{"compound": "rock-salt niobium carbide(001) slab", "system": "13.4-Å-thick slab", "method": "DFT-PBE", "work function [eV]": 3.65, "experiment": "NbC (Fm-3m): work function 4.02 eV (298 K)"}
{"compound": "tin platinum selenide SnPtSe4", "space_group": "C2/m", "system": "2D slab, 1-layer", "method": "HSEsol", "theoretical smallest direct gap [eV]": 1.888}
{"compound": "BaSr", "space_group": "Pm-3m", "method": "DFT-PBE", "volume [Å³ per atom]": 58.9}
{"compound": "Cs2Ge2Br3I3", "space_group": "Cm", "method": "PBE+D3(BJ)", "theoretical widest gap near the Fermi level [eV]": 0.522, "theoretical gap between filled and empty levels [eV]": 0.522}
{"compound": "Sn2GeSiO8", "space_group": "I-4", "system": "neutral point defect Si_Sn (4-fold site), supercell of 24 atoms", "method": "PBE0@PBE", "theoretical widest gap near the Fermi level [eV]": 3.763, "theoretical gap between filled and empty levels [eV]": 3.763}
{"compound": "YSc2In2N5", "space_group": "Imm2", "method": "DFT-PBE", "volume [Å³ per atom]": 12.7}
{"compound": "SnSb2Te4", "space_group": "R-3m", "system": "sheet, 2 layers", "method": "LAK", "electron affinity [eV]": 4.14}
{"compound": "CaCO", "system": "(100) film, about 9 Å thick, with Si for the outermost C", "method": "DFT-PBEsol", "work function [eV]": 4.12}
{"compound": "Ga4AlAs2Sb3", "space_group": "R3m", "system": "neutral point defect V_As (next to 4 Ga), supercell of 30 atoms", "method": "DFT-PBE", "mean outward shift of the defect site's first shell of neighbours [Å]": -0.231, "largest shift of a host atom [Å]": 0.986}
{"compound": "antimony trisulfide (Sb2S3)", "space_group": "C2/m", "method": "DFT (LDA)", "energy of formation [eV per atom]": -0.33, "experiment": "Sb2S3 (orange): formation enthalpy -147.3 kJ/mol"}
{"compound": "titanium molybdenum carbide TiMoC2", "space_group": "R-3m", "system": "neutral point defect V_Mo, 28-atom supercell, elemental reference states", "method": "DFT-PBE", "defect formation energy [eV]": 4.06}
{"compound": "strontium niobium carbide SrNb3C6", "space_group": "R3m", "method": "PET-MAD-S 1.6 (machine-learned potential)", "energy of formation [eV per atom]": -0.06}
{"compound": "scandium indium aluminum nitride Sc2InAlN4", "space_group": "P3m1", "system": "neutral point defect V_N (next to 1 Al and 3 Sc), supercell of 32 atoms", "method": "DFT-PBEsol", "theoretical widest gap near the Fermi level [eV]": 1.088, "theoretical gap between filled and empty levels [eV]": 0.000}
{"compound": "PbBrI", "space_group": "R3m", "method": "rSCAN", "theoretical smallest direct gap [eV]": 2.749}
{"compound": "titanium dioxide-II(001) slab", "space_group": "Pbcn", "system": "4.9-Å-thick slab", "method": "LDA+U", "remark": "doubtful: it includes the strain energy of another functional's geometry", "surface energy [J/m²]": 1.60, "experiment": "TiO2 (rutile, P42/mnm): mean surface energy 2.2 J/m² (surface enthalpy)"}
{"compound": "Mg-Lu compound MgLu", "space_group": "P-6m2", "method": "DFT-PBE", "remark": "doubtful", "density of states within about 0.2 eV of the Fermi level [states/eV per atom]": 1.177}
{"compound": "yttrium indium nitride Y3InN4", "space_group": "R-3m", "system": "biaxially strained by +1.2% in the (0001) plane ({111} in cubic notation)", "method": "DFT (LDA)", "theoretical widest gap near the Fermi level [eV]": 0.894, "theoretical gap between filled and empty levels [eV]": 0.894}
{"compound": "yttrium niobate (YNbO4)", "space_group": "P2/c", "system": "(001) face, 7.9-Å-thick slab", "method": "DFT-PBE", "electron affinity [eV]": 3.40}
{"compound": "4H-tin disulfide", "system": "2D slab, 4-layer stack", "method": "DFT (LDA)", "cleavage energy [J/m²]": 0.17}
{"compound": "tin germanide SnGe3", "space_group": "R3m", "system": "point defect As_Ge (next to 1 Ge and 3 Sn), substitution level 1/21", "method": "DFT-PBE", "substitution energy [eV]": 0.06}
{"compound": "ferroelectric lithium tantalate(11-20) slab", "system": "10.4-Å-thick slab", "method": "vdW-DF", "electron affinity [eV]": 3.31}
{"compound": "hcp hafnium(10-10) slab", "space_group": "P63/mmc", "system": "21.9-Å-thick slab", "method": "WC", "remark": "doubtful: it includes the strain energy of another functional's geometry", "surface energy [J/m²]": 2.01}
{"compound": "Ni2Ge", "space_group": "Pnma", "system": "(010) surface, 7.7 Å film", "method": "DFT-PBE", "work function [eV]": 4.77}
{"compound": "tin lead germanide SnPbGe2", "space_group": "R3m", "system": "(11-20) face, 6.7-Å-thick slab", "method": "DFT (LDA)", "surface energy [J/m²]": 0.81}
{"compound": "rubidium graphite (RbC8)", "space_group": "P6/mmm", "method": "DFT-PBE", "remark": "without LO-TO splitting", "top optical phonon [cm⁻¹]": 1339, "experiment": "RbC8 (Fddd): highest zone-centre phonon 1490 cm⁻¹ (4 K, Raman)"}
{"compound": "Fe-Co compound Fe2Co3", "space_group": "C2/m", "system": "(001) face, 11.9-Å-thick slab", "method": "DFT-PBEsol", "density of states within about 0.2 eV of the Fermi level [states/eV per atom]": 1.069, "spin polarisation near the Fermi level [%]": -57.03, "largest spin moment on one atom [μB]": 2.715}
{"compound": "Pb", "space_group": "Fm-3m", "method": "DFT-PBE", "volume [Å³ per atom]": 31.9, "experiment": "volume 30.33 Å³/atom (diffraction)"}
{"compound": "gallium aluminum nitride Ga5AlN6", "space_group": "R3", "system": "point defect C_N (site 2 of 4), substitution level 1/24", "method": "DFT (r2SCAN)", "substitution energy [eV]": 3.92}
{"compound": "Ta-V-Mn compound Ta2V3Mn", "space_group": "R-3m", "system": "neutral point defect Mn_Ta, supercell of 24 atoms", "method": "DFT-PBEsol", "mean outward shift of the defect site's first shell of neighbours [Å]": -0.015, "largest shift of a host atom [Å]": 0.025}
{"compound": "lithium indium oxide (LiInO2)", "space_group": "I41/amd", "system": "(100) face, 6.5-Å-thick slab", "method": "DFT-PBE", "ionization potential [eV]": 5.51}
{"compound": "Ru-Pt-Ni-Al compound Ru2Pt2NiAl5", "space_group": "P4mm", "system": "neutral point defect V_Al (next to 6 Al, 4 Pt and 4 Ru), 40-atom supercell, elemental reference states", "method": "DFT (r2SCAN)", "remark": "doubtful: it includes the strain energy of another functional's geometry", "defect formation energy [eV]": 3.43}
{"compound": "La-Cu-Ni compound LaCu3Ni2", "space_group": "Cmmm", "method": "DFT (LDA)", "longitudinal speed of sound in a polycrystal [km/s]": 5.023, "transverse speed of sound in a polycrystal [km/s]": 2.566, "elastic Debye temperature [K]": 354.2, "experiment": "LaCu3Ni2 (Haucke compound, P6/mmm): Debye temperature 322.9 K (polycrystal, calorimetric, low-temperature calorimetry)"}